We ran DFT (PBEsol) on Au3RbS2 (P-3m1) and found that its formation energy is -0.4 eV per atom.

Experimentally, In2Au (Fm-3m) has a volume of 22.91 Å³/atom (diffraction). When In2Au (I4/mcm) is calculated with DFT (r2SCAN), the volume is 22 Å³ per atom.

When AgH3NI (P21/m) is calculated with DFT (r2SCAN), the density is 4.252 g/cm³, the mean distance to the nearest neighbour is 1.502 Å, the lattice constant a is 4.494 Å, the lattice constant b is 6.176 Å, the lattice constant c is 7.131 Å and the β of the conventional cell is 96.37 °.

When ScSbTe (P4/nmm) is calculated with hybrid DFT (HSE06), the volume is 27 Å³ per atom.

We ran PET-OMAD-S+D3(BJ) (machine-learned potential) on ScBrCl2 (P1) and found that its highest zone-centre vibration of the computed cell is 344.9 cm⁻¹ and its energy of mixing from ScBr3 and ScCl3 in the R-3 structure is 2.767 meV/atom.

When SrPdO3 (C2/m) (+2% biaxial strain in the (010) plane) is calculated with DFT (r2SCAN), the energy relative to the unstrained cell is 7.469 meV/atom and the mean in-plane stress, positive in tension is 4.286 GPa.

When In2P2S2TeSe5 (P1) is calculated with hybrid DFT (HSE06), the computed band gap is 2.3 eV.

We ran DFT (r2SCAN) on BiYNa2Te3Se (Pm) and found that its lattice constant a is 7.648 Å, its lattice constant b is 4.366 Å, its lattice constant c is 7.837 Å, its density is 5.402 g/cm³, its mean distance to the nearest neighbour is 3.030 Å and its β of the conventional cell is 108.8 °.

We ran PET-OMAD-S (machine-learned potential) on V4TiC4 (I4/m) and found that its elastic constant C44 is 117.9 GPa, its Poisson's ratio (Hill average) is 0.238, its longitudinal speed of sound in a polycrystal is 8.898 km/s, its transverse speed of sound in a polycrystal is 5.214 km/s and its elastic Debye temperature is 802.7 K.

When Hf3CN2 (Immm) (on the lattice of Hf3BN2) is calculated with DFT (LDA), the density of states within about 0.2 eV of the Fermi level is 0.269 states/eV per atom.

When Ge2Bi2S5 (P-3m1) is calculated with HLE16, the computed smallest direct gap is 1.301 eV.

We ran SevenNet-l3i5 (machine-learned potential) on AlGa2CuLa (Imm2) and found that its bulk modulus is 76 GPa.

When Bi3Sr6IBr2 (C2/m) is calculated with optB88-vdW, the volume is 40 Å³ per atom.

We ran HISS on KSbS2 (P-3m1) and found that its elastic Debye temperature is 295.0 K.

We ran DFT (LDA) on In4PAs2Sb (P-4m2) (remark: without LO-TO splitting) and found that its highest zone-center phonon frequency is 298 cm⁻¹.

In the lab, In0.5Ga0.5N (alloy, wurtzite, P63mc) shows a band gap of 1.75 eV (film, 295 K, optical absorption). When InGaN2 (P-4m2) (at 20 GPa) is calculated with hybrid DFT (HSE06), the computed smallest direct gap is 1.855 eV.

We ran DFT (PBEsol) on MgPtPd2 (P4/mmm) and found that its resistivity at 300 K is 12 μΩ cm.

When Sc4PSe3 (Pm-3m) (biaxially strained by -2% in the (111) plane) is calculated with DFT (PBEsol), the lowest optical phonon at the zone centre (negative if imaginary) is 72.16 cm⁻¹.

When CsZn4Bi3 (P4/mmm) is calculated with DFT (r2SCAN), the density of states within about 0.2 eV of the Fermi level is 0.109 states/eV per atom.

We ran DFT (LDA) on Co2Al2Ge (P-3m1) and found that its density of states within about 0.2 eV of the Fermi level is 0.623 states/eV per atom.

We ran optB88-vdW on CdTl4Sb4Te (R3m) and found that its formation energy is 0.1 eV per atom.

When magnesium selenate (I-4) (+1.5% equibiaxial strain in (001), other strain components zero) is calculated with hybrid DFT (HSE06), the computed band gap is 6.3 eV.

We ran r2SCAN+rVV10 on InB3P3As (P3m1) and found that its density of states within about 0.2 eV of the Fermi level is 0.179 states/eV per atom.

When A15 trichromium silicide (biaxially strained by -3.6% in the (110) plane) is calculated with DFT (r2SCAN), the density of states within about 0.2 eV of the Fermi level is 0.615 states/eV per atom, the energy relative to the unstrained cell is 53.69 meV/atom and the mean in-plane stress, positive in tension is -22.39 GPa.